Li2CN2 (I4/mmm): theory against experiment

Volume. Calculations give 11.71 Å³/atom with optB86b-vdW, 11.51 Å³/atom with r2SCAN+D4, 11.63 Å³/atom with PBEsol, 11.88 Å³/atom with AM05, 11.03 Å³/atom with LDA, 11.64 Å³/atom with PET-OMAD-S (machine-learned potential), 11.92 Å³/atom with PET-OMat-S (machine-learned potential), 11.97 Å³/atom with PBE, 11.64 Å³/atom with r2SCAN, 11.66 Å³/atom with HSE06, 11.23 Å³/atom with HSE06+D3, 11.5 Å³/atom with r2SCAN+rVV10, 11.62 Å³/atom with MACE-MPA-0 (machine-learned potential) and 11.73 Å³/atom with rSCAN. Experiment gives 11.78 Å³/atom (diffraction).

Density. Calculations give 1.54 g/cm³ with HSE06, 1.539 g/cm³ with PBEsol, 1.499 g/cm³ with PBE, 1.53 g/cm³ with rev-vdW-DF2, 1.59 g/cm³ with HSE06+D3, 1.55 g/cm³ with r2SCAN+D4, 1.56 g/cm³ with r2SCAN+rVV10 and 1.54 g/cm³ with r2SCAN. Measurements give 1.51 g/cm³ (tetragonal).

Lattice constant a. Calculations give 3.643 Å with r2SCAN, 3.658 Å with PBEsol and 3.7 Å with PBE. Experiment gives 3.69 Å (tetragonal) and 3.687 Å (diffraction).

Lattice constant c. Calculations give 8.696 Å with PBEsol, 8.724 Å with PBE and 8.715 Å with r2SCAN. In the lab it is 8.67 Å (tetragonal).

Highest zone-center phonon (calculated without LO-TO splitting). Calculations give 2058 cm⁻¹ with r2SCAN, 2060 cm⁻¹ with r2SCAN+rVV10, 2096 cm⁻¹ with LDA, 2063 cm⁻¹ with r2SCAN+D4, 2062 cm⁻¹ with PBEsol, 2042 cm⁻¹ with PET-OMat-S (machine-learned potential) and 2040 cm⁻¹ with WC. Experiment gives 2035 cm⁻¹ (powder, diffuse-reflectance FTIR).